Y₂O₂Se (P3̄m1), +3.6% (0001) biaxial strain
functional: PET-OMat-S (machine-learned potential)
volume: 18.3 Å³/atom

Heusler FeCo2Ge (Fm-3m), +0.8% uniaxial strain along [111]
functional: HSE06
volume: 11.7 Å³/atom

B₃N₂As (P3m1), under an applied pressure of 2 GPa
functional: PET-OMAD-S (machine-learned potential)
volume: 8.2 Å³/atom

L12 Rh₃V, [111] axis strained uniaxially by -0.75%
functional: HSE06
volume: 13.1 Å³/atom
measured: unstrained Rh3V (Pm-3m): volume 13.66 Å³/atom (diffraction)

intermetallic SrCu₂ (I4₁/amd)
functional: HSE06
volume: 23.1 Å³/atom

Ba2MgH6 (Fm-3m)
functional: r2SCAN
volume: 14.7 Å³/atom

ordered CdSe₀.₈Te₀.₂ (R3m)
functional: PET-OMat-S (machine-learned potential)
volume: 31.1 Å³/atom

intermetallic Ru₃Zn (P6̄m2)
functional: HSE06
volume: 13.4 Å³/atom

Ga₂In₃N₄As (R3m), [0001] axis strained uniaxially by +1.5%
functional: r2SCAN+SOC
volume: 16.1 Å³/atom

alpha-As₂Te₃, -2% (001) biaxial strain
functional: SCAN+rVV10
volume: 27.9 Å³/atom
measured: unstrained As2Te3 (C2/m): volume 28.25 Å³/atom (diffraction)

NiCd2Zn3O6 (R3)
functional: PBEsol
volume: 12.9 Å³/atom

RhLi₂O₂F (P3̄m1)
functional: SOGGA11
volume: 8.7 Å³/atom

ordered Ga₀.₂Al₀.₈Sb (R3m)
functional: PET-OMAD-S+D3(BJ) (machine-learned potential)
volume: 28.1 Å³/atom

AgAuSn4Bi6 (P1)
functional: HSE06
volume: 37.2 Å³/atom

ordered In₀.₅Ga₀.₅N (R3̄m), under an applied pressure of 3 GPa
functional: PET-MAD-S 1.6 (machine-learned potential)
volume: 10.8 Å³/atom

diamond-cubic Ge (Fd-3m)
functional: PET-OMat-S (machine-learned potential)
volume: 24.0 Å³/atom
measured: volume 22.64 Å³/atom (298 K, diffraction)

SnLi₂MgSe₃Te (Cm)
functional: PET-OMat-S (machine-learned potential)
volume: 27.8 Å³/atom

CaAuLi (Imm2)
functional: r2SCAN
volume: 21.9 Å³/atom

Au2CdSiSe2Te2 (C2)
functional: PBEsol
volume: 26.0 Å³/atom

YLaO₂H₂ (P4̄m2), (1+1) SL
functional: SevenNet-0 (machine-learned potential)
volume: 13.7 Å³/atom

GeGaAsSe (P3m1)
functional: rev-vdW-DF2
volume: 24.6 Å³/atom

aluminum indium nitride AlIn₅N₆ (R3)
functional: LDA
volume: 14.1 Å³/atom

cadmium zinc selenide CdZn₂Se₃ (P3m1)
functional: SCAN+rVV10
volume: 24.2 Å³/atom

intermetallic CrAu₂Pd (P4/mmm)
functional: MACE-MPA-0 (machine-learned potential)
volume: 16.7 Å³/atom

intermetallic Pd₄AuSn (C2/m)
functional: r2SCAN+SOC
volume: 16.1 Å³/atom

InSbNAs (R3m)
functional: LDA
volume: 21.4 Å³/atom

ordered AuGa₀.₅Al₀.₅Se₂ (I4̄2m)
functional: PBEsol
volume: 24.1 Å³/atom

RhBa₄AsBrCl (P2/m)
functional: r2SCAN+D3(BJ)
volume: 35.2 Å³/atom

hafnium vanadium silicide Hf₃VSi₄ (Pmmm)
functional: PET-OMat-S (machine-learned potential)
volume: 16.6 Å³/atom

SbRh3 (Pm-3m)
functional: PET-OMat-S (machine-learned potential)
volume: 15.5 Å³/atom

intermetallic Ta₃Pd (Cmmm)
functional: HSEsol
volume: 16.7 Å³/atom

Al₂GaBN₄ (I4̄), under an applied pressure of 8 GPa
functional: r2SCAN
volume: 9.1 Å³/atom